Simulation summary

A neutral O vacancy in ZnBi2O6 (space group P-31m) (27-atom cell) was studied in HSE06, where its calculated largest eigenvalue gap in the neighborhood of the Fermi level equals 1.169 eV and its calculated energy separation between the highest filled and lowest empty states equals 1.169 eV. In experiments on undoped ZnBi2O6 (P42/mnm), the optical gap is 1.7 eV (diffuse reflectance).

P substituting for S (site 2 of 2) in KHS (space group Pmc21) (1 in 8) was studied in evGW0@r²SCAN (remark: doubtful), where its calculated largest eigenvalue gap in the neighborhood of the Fermi level equals 4.051 eV.

A neutral Sb vacancy (site 3 of 3) in In4AsSb3 (space group Pm) (32-atom cell) was studied in r²SCAN, where its calculated largest eigenvalue gap in the neighborhood of the Fermi level equals 0.241 eV and its calculated energy separation between the highest filled and lowest empty states equals 0.000 eV.

Cu substituting for B in Mg3BN3 (space group P4/mmm) (1 in 8) was studied in r²SCAN (remark: doubtful), where its calculated largest eigenvalue gap in the neighborhood of the Fermi level equals 1.420 eV.

Within r²SCAN+D3(BJ), Cd-site Cu (site 2 of 2) in monoclinic cadmium zinc telluride (Cd2Zn3Te5) (space group Cm, no. 8) (1 of 6 replaced) is found to have a calculated largest eigenvalue gap in the neighborhood of the Fermi level of 1.433 eV and a calculated energy separation between the highest filled and lowest empty states of 0.000 eV. As measured, Cd0.4Zn0.6Te (alloy, zincblende, F-43m) has an optical gap of 1.7 eV (film, direct, thermally evaporated, annealed at 400 C in Ar, UV-VIS-NIR spectroscopy).

Ge substituting for Hg in cinnabar-type HgSe (space group P3221) (1 in 12) was studied in r²SCAN50, where its calculated largest eigenvalue gap in the neighborhood of the Fermi level equals 2.776 eV and its calculated energy separation between the highest filled and lowest empty states equals 2.776 eV. In the lab, undoped HgSe (F-43m) shows a band gap of 0.0 eV (zero-gap material).

A neutral Li monovacancy in cubic lithium sulfide (supercell of 48 atoms) was studied in LDA, where its calculated largest eigenvalue gap in the neighborhood of the Fermi level equals 3.225 eV and its calculated energy separation between the highest filled and lowest empty states equals 0.000 eV.

Within HISS, monoclinic actinium aluminum sulfide (AcAlS3) (space group C2/m, no. 12) is found to have a calculated largest eigenvalue gap in the neighborhood of the Fermi level of 3.230 eV and a calculated energy separation between the highest filled and lowest empty states of 3.230 eV.

Within r²SCAN, Pb-site Ga in orthorhombic barium lead hafnium oxide (BaPbHf2O6) (space group Amm2, no. 38) (1 of 4 replaced) (remark: doubtful) is found to have a calculated largest eigenvalue gap in the neighborhood of the Fermi level of 1.482 eV.

Within HSE06, As-site Bi (site 2 of 3) in orthorhombic Ga8PAs5Sb2 (space group Pmm2, no. 25) (1 of 10 replaced) is found to have a calculated largest eigenvalue gap in the neighborhood of the Fermi level of 0.784 eV and a calculated energy separation between the highest filled and lowest empty states of 0.784 eV.

Vanadium-site Ag in monoclinic YVO4 (yttrium orthovanadate) (space group C2/c, no. 15) (1 of 4 replaced) was studied in r²SCAN, where its calculated largest eigenvalue gap in the neighborhood of the Fermi level equals 1.346 eV and its calculated energy separation between the highest filled and lowest empty states equals 0.555 eV. When undoped YVO4 (I41/amd) is measured, the optical gap is 4.0 eV (absorption edge, approximate).

Bi-site Mo in rhombohedral GeBi2Te4 (space group R-3m, no. 166) (1 of 8 replaced) was studied in HSE06, where its calculated largest eigenvalue gap in the neighborhood of the Fermi level equals 0.870 eV, its calculated energy separation between the highest filled and lowest empty states equals 0.870 eV, its total spin magnetic moment of the cell equals 3 μB and its highest spin moment of any atom equals 2.506 μB. As measured, undoped GeBi2Te4 (R-3m) has a band gap of 0.2 eV.

A neutral F monovacancy (site 3 of 5) in triclinic VLi3OF5 (space group P1, no. 1) (supercell of 30 atoms) was studied in HSE06 (remark: doubtful), where its calculated largest eigenvalue gap in the neighborhood of the Fermi level equals 1.902 eV.

Within evGW@r²SCAN, cubic potassium lead oxide (K2Pb2O3) (space group I2_13, no. 199) is found to have a calculated largest eigenvalue gap in the neighborhood of the Fermi level of 2.739 eV and a calculated energy separation between the highest filled and lowest empty states of 2.739 eV.

A neutral Cd monovacancy in cubic magnesium cadmium selenide (Mg3CdSe4) (space group P-43m, no. 215) (supercell of 32 atoms) was studied in AM05, where its calculated largest eigenvalue gap in the neighborhood of the Fermi level equals 1.944 eV and its calculated energy separation between the highest filled and lowest empty states equals 0.000 eV.

orthorhombic Cr2Se2ClI (space group Pmm2, no. 25) was studied in HSE06, where its calculated largest eigenvalue gap in the neighborhood of the Fermi level equals 0.951 eV, its calculated energy separation between the highest filled and lowest empty states equals 0.951 eV and its highest spin moment of any atom equals 3.099 μB.

A neutral Se vacancy (site 3 of 4) in In8TeS3Se4 (space group Pm) (32-atom cell) was studied in HSEsol, where its calculated largest eigenvalue gap in the neighborhood of the Fermi level equals 0.833 eV and its calculated energy separation between the highest filled and lowest empty states equals 0.833 eV.

MgGeP2 (space group I-42d) was studied in PBEsol, where its calculated largest eigenvalue gap in the neighborhood of the Fermi level equals 1.280 eV and its calculated energy separation between the highest filled and lowest empty states equals 1.280 eV. In experiments on MgGeP2 (sphalerite, F-43m), the band gap is 2.0 eV.

Within HISS, monoclinic Al2In4NP5 (space group Pm, no. 6) is found to have a calculated largest eigenvalue gap in the neighborhood of the Fermi level of 0.798 eV and a calculated energy separation between the highest filled and lowest empty states of 0.798 eV.

Within AM05, rhombohedral strontium scandium oxide (Sr3Sc4O9) (space group R3, no. 146) is found to have a calculated largest eigenvalue gap in the neighborhood of the Fermi level of 3.656 eV and a calculated energy separation between the highest filled and lowest empty states of 3.656 eV.

Within N12-SX, neutral Cd on the Te site in monoclinic Cd7MgSe6Te2 (space group C2, no. 5) (supercell of 32 atoms) is found to have a calculated largest eigenvalue gap in the neighborhood of the Fermi level of 1.268 eV and a calculated energy separation between the highest filled and lowest empty states of 1.268 eV.

Within QSGW, SeO2 (space group Pmc21) is found to have a calculated largest eigenvalue gap in the neighborhood of the Fermi level of 6.221 eV and a calculated energy separation between the highest filled and lowest empty states of 6.221 eV.

Within HSEsol, As-site Sb in chalcopyrite magnesium silicon arsenide (1 of 32 replaced) is found to have a calculated largest eigenvalue gap in the neighborhood of the Fermi level of 1.721 eV and a calculated energy separation between the highest filled and lowest empty states of 1.721 eV. As measured, undoped MgSiAs2 (I-42d) has an optical gap of 1.83 eV (at an unstated temperature).

Within PBE0@PBE, rutile-type zirconia is found to have a calculated largest eigenvalue gap in the neighborhood of the Fermi level of 6.306 eV and a calculated energy separation between the highest filled and lowest empty states of 6.306 eV. When ZrO2 (phase not stated) is measured, the band gap is 5.7 eV (approximate).

Ag-site Au in orthorhombic SnHgAg2S2Te2 (space group Fmm2, no. 42) (1 of 8 replaced) was studied in HSE06 (remark: doubtful: the cells may differ in a second way, such as a distortion that only some of them made, so their differences needn't come from the stated change), where its calculated largest eigenvalue gap in the neighborhood of the Fermi level equals 0.846 eV and its calculated energy separation between the highest filled and lowest empty states equals 0.846 eV.

Within HSE06, a neutral I monovacancy (next to 2 Mg and 1 V) in a sheet of magnesium vanadium iodide (MgVI4) (supercell of 36 atoms) is found to have a calculated largest eigenvalue gap in the neighborhood of the Fermi level of 1.430 eV, a calculated energy separation between the highest filled and lowest empty states of 1.430 eV, a total spin magnetic moment of the cell of 19 μB and a highest spin moment of any atom of 3.139 μB.

Nb substituting for Sn in Ba3MnSn2O9 (space group P-3m1) (1 in 4) was studied in PBEsol, where its calculated largest eigenvalue gap in the neighborhood of the Fermi level equals 0.724 eV and its calculated energy separation between the highest filled and lowest empty states equals 0.000 eV.

Al substituting for Pb (site 1 of 2) in Pb2HfSnO6 (space group R3) (1 in 6) was studied in HSE06, where its calculated largest eigenvalue gap in the neighborhood of the Fermi level equals 1.207 eV, its calculated energy separation between the highest filled and lowest empty states equals 1.089 eV, its total spin magnetic moment of the cell equals 1 μB and its highest spin moment of any atom equals 0.343 μB.

Within HSE12s, tetragonal TiS2 (titanium disulfide) (space group I4_1/amd, no. 141) is found to have a calculated largest eigenvalue gap in the neighborhood of the Fermi level of 0.315 eV and a calculated energy separation between the highest filled and lowest empty states of 0.315 eV. Experimentally, TiS2 (C6, P-3m1) has an optical gap of 0.7 eV (298 K, Ti1+xS2, x near 0).

S-site O in chalcopyrite copper aluminum disulfide (1 of 16 replaced) was studied in PBEsol, where its calculated largest eigenvalue gap in the neighborhood of the Fermi level equals 1.680 eV and its calculated energy separation between the highest filled and lowest empty states equals 1.680 eV. Experimentally, undoped CuAlS2 (I-42d) has a band gap of 3.49 eV (300 K, optical).

A neutral Cd monovacancy (site 3 of 7) in rhombohedral ZnCd7SeTe7 (space group R3m, no. 160) (supercell of 48 atoms) was studied in HSE06 (remark: doubtful: the run may have ended in a false, metastable or unconverged electronic or spin state), where its calculated largest eigenvalue gap in the neighborhood of the Fermi level equals 0.676 eV and its calculated energy separation between the highest filled and lowest empty states equals 0.000 eV.

Within TASK, tetragonal scandium gallium aluminum nitride (Sc3Ga3Al2N8) (space group P-4, no. 81) is found to have a calculated largest eigenvalue gap in the neighborhood of the Fermi level of 3.946 eV and a calculated energy separation between the highest filled and lowest empty states of 3.946 eV.